Computed values

tetragonal CrF₆Na₂ [P4₂/mnm] | DFT (r2SCAN) | splitting of the conduction edge between the spins: 1.46 eV
wurtzite indium(III) phosphide [P6₃mc] | hybrid DFT (HSE06) | computed band gap: 1.48 eV [experimental value: InP (P63mc): band gap = 1.42 eV (nanostructure, 300 K, photoluminescence)]
rhombohedral F₆LiNiRu [R3] | r²SCAN+rVV10 | volume: 11.1 Å³ per atom
hexagonal Al₃CaNi₂ [P6/mmm] | DFT (r2SCAN) | shear modulus: 63 GPa | Young's modulus: 156 GPa
hexagonal barium cobaltite | DFT (r2SCAN) | density: 6.22 g/cm³ | energy above competing phases: -67 meV/atom | cohesive energy: 5.11 eV/atom | states at Fermi level: 0.49 per eV per atom [experimental value: density = 6.1 g/cm³ (BaNiO3 type)]
orthorhombic AgBr₂FeO [Pca2₁] | r²SCAN+U+rVV10 | energy of formation: -0.84 eV per atom
tetragonal Al₂BaGe₂ [I4/mmm] | DFT-PBE | net moment: 0.00 μB per atom
monoclinic FeLiNi₃O₅ [Cm] | r²SCAN+U | largest atomic moment: 3.92 μB | magnetisation: 0.00 T | lead of parallel spins over the best other order: -91.5 meV per magnetic atom
rhombohedral At₆BaTh [R3̄], temperature: 200 | Boltzmann equation in r²SCAN | mean lattice thermal conductivity at 200 K by the Boltzmann equation in r2SCAN: 0.22 W/(m K) | lattice thermal conductivity in its worst direction at 200 K by the Boltzmann equation in r2SCAN: 0.22 W/(m K) | ratio of the best direction's lattice thermal conductivity to the worst's at 200 K by the Boltzmann equation in r2SCAN: 1.02 | mean width of the phonons, as a share of their frequency, at 200 K by the Boltzmann equation in r2SCAN: 7.0 % | share of the lattice thermal conductivity that is tunnelling between modes at 200 K by the Boltzmann equation in r2SCAN: 32 %
monoclinic CuO₆Pr₂Sc [P2₁/c] | DFT (r2SCAN) (remark: 4f levels left out) | computed band gap: 1.46 eV
triclinic Hg₃O₆W [P1̄] | r²SCAN+rVV10 | energy of formation: -1.17 eV per atom
monoclinic CrLa₂MnO₆ [P2₁/c] | r²SCAN+U | net moment: 0.00 μB per atom